DFT results

We ran HSE06 on RbF (space group Fm-3m) (+2% uniaxial strain along [110]) and found that its computed smallest direct gap is 8.257 eV. In the lab, unstrained RbF (Fm-3m) shows a band gap of 10.4 eV.
When tetragonal lead titanium oxide (space group P4mm, tetragonal) is calculated with GLLB-SC, the computed smallest direct gap is 3.674 eV.
We ran HSE06@PBE on MgCd3Se4 (space group Amm2) (-3% uniaxial strain along [100]) and found that its computed smallest direct gap is 1.592 eV.
When ilmenite cadmium metastannate (space group R3̄, rhombohedral) (under biaxial strain of +4.5% in the (112̄0) plane, other dimensions fixed) is calculated with PBE+D3, the computed smallest direct gap is 0.747 eV. Experiment gives unstrained CdSnO3 (ilmenite, R-3) a band gap of 3.07 eV.
We ran HSE06@PBE on an isolated sheet of tin(II) selenide (+0.75% in-plane biaxial strain) and found that its computed smallest direct gap is 1.235 eV.
When Zn2SeTe (space group P3m1) is calculated with HSE06@PBE, the computed smallest direct gap is 1.230 eV. As measured, ZnSe0.5Te0.5 (alloy, F-43m) has a band gap of 2.3 eV.
We ran LAK on Ca₂GeLaP (space group P4mm, tetragonal) and found that its computed smallest direct gap is 0.449 eV.
When CuPt-ordered AlAs₂Ga (space group R3m, rhombohedral) is calculated with GW (G0W0@PBE), the computed smallest direct gap is 1.681 eV.
When KLaO₆Ti₂ (space group P4/mmm, tetragonal) is calculated with AM05, the computed smallest direct gap is 2.006 eV.
We ran PBEsol on CdMgO₂ (space group P3m1, trigonal) and found that its computed smallest direct gap is 0.772 eV.
When Al₅GaP₆ (space group Pm, monoclinic) is calculated with HSE06@PBE, the computed smallest direct gap is 2.294 eV.
We ran HSE06 on rutile GeO2 (space group P42/mnm) (-0.5% biaxial strain in the (001) plane) and found that its computed smallest direct gap is 3.234 eV. When unstrained GeO2 (rutile, P42/mnm) is measured, the band gap is 4.68 eV (10 K, optical absorption).